First-principles data

According to DFT-r2SCAN, rhombohedral KOsF₆ [R-3m, rhombohedral] has a V/N of 15.1 A^3/atom. As measured, KOsF6 (R-3) has a volume of 15.14 Å³/atom (diffraction).
According to r²SCAN+SOC, hexagonal Ti₆InSn [P-6m2, hexagonal] has a V/N of 17.9 A^3/atom.
At the DFT (LDA) level, HfTaN [Pmn21] (remark: doubtful: it includes the strain energy of another functional's geometry) shows a formation energy of -1.36 eV per atom.
According to DFT-PBEsol, tetragonal AuAlTe₂ [I-42d, tetragonal] has a bulk modulus B of 57 GPa.
According to DFT-PBEsol, monoclinic LaYO₃ [C2/m, monoclinic] (remark: doubtful: the cell and its end members may not have kept one structure) has an energy relative to the composition-weighted average of La₂O₃ and Y₂O₃ in their P-3m1 forms of 25.10 meV per atom.
At the BEEF-vdW level, triclinic KB₃S₅ [P1, triclinic] (ε_[010] = +1.2%, uniaxial) shows a V/N of 21.7 A^3/atom.
At the Stillinger-Weber (force field) level, monoclinic CdZnHg₂SeTe₃ [Cm, monoclinic] shows a GH of 18.29 GPa, a Young's modulus (Voigt–Reuss–Hill average) of 48.60 GPa, a maximum zone-centre phonon frequency ω_max of the modelled cell of 277.7 1/cm, an energy relative to the composition-weighted average of CdHg₃SeTe₃ and CdZn₃SeTe₃ in their R3m forms of 4.034 meV per atom, a νH of 0.329 and a longitudinal sound speed in the polycrystalline material of 3.199 km s⁻¹.
At the DD-r²SCANH level, tetragonal In₂S₃ [I4₁md, tetragonal] shows a theoretical bandgap of 3.71 eV. As measured, In2S3 (I41/amd) has a band gap of 2.12 eV (powder, optical characterisation).
At the DFT-r2SCAN level, Cu2Al2SeSTe2 [C2] shows a cell length a of 12.69 Å, a length of lattice vector b of 5.763 Å, a lattice parameter c of 5.756 Å, a density of 4.832 g/cm³, a mean nearest-neighbour (NN) spacing of 2.391 Å and an interaxial angle β in the conventional cell of 116.7 °.
At the DFT-HSE06 level, trigonal TaSi₅C₆ [P3m1, trigonal] shows a V/N of 10.9 A^3/atom.
At the DFT (LDA) level, CsCl-type MnRh (remark: not the ground state) shows a D(E) averaged from about 0.4 eV below to about 0.4 eV above EF of 1.240 states/eV per atom and a maximum atom-resolved spin moment of 3.297 μ_B. In the lab, MnRh (tetragonal CuAu (L1_0) type, P4/mmm) shows an ordered moment of 2.3 μB (for Mn, 77 K, neutron diffraction).
According to DFT-r2SCAN, tetragonal Li₂BaTiO₄ [I-42m, tetragonal] (remark: doubtful) has a me* of 2.01 m0.
According to DFT-r2SCAN, ZnHg5S2Te4 [P3m1] has a density of 7.327 g/cm³, a mean nearest-neighbour (NN) spacing of 2.674 Å, a cell length a of 4.441 Å, a lattice parameter c of 21.80 Å and a ⟨dNN⟩ (Zn site, 4-fold coordination) of 2.677 Å.
According to DFT-PBEsol, monoclinic Si₃C₂ [Cm, monoclinic] ((001) plane strained biaxially by +1.6%) (remark: without LO-TO splitting) has a highest-frequency Γ mode without LO–TO splitting of 961 1/cm.
According to DFT-PBEsol, tetragonal Pd₄PtAg₄ [I4/mmm, tetragonal] (ε_[001] = -2%, uniaxial) (remark: without LO-TO splitting) has a highest-frequency Γ mode without LO–TO splitting of 187 1/cm.
At the DFT-r2SCAN level, cubic Pb₇Si [P-43m, cubic] shows a V/N of 38.7 A^3/atom.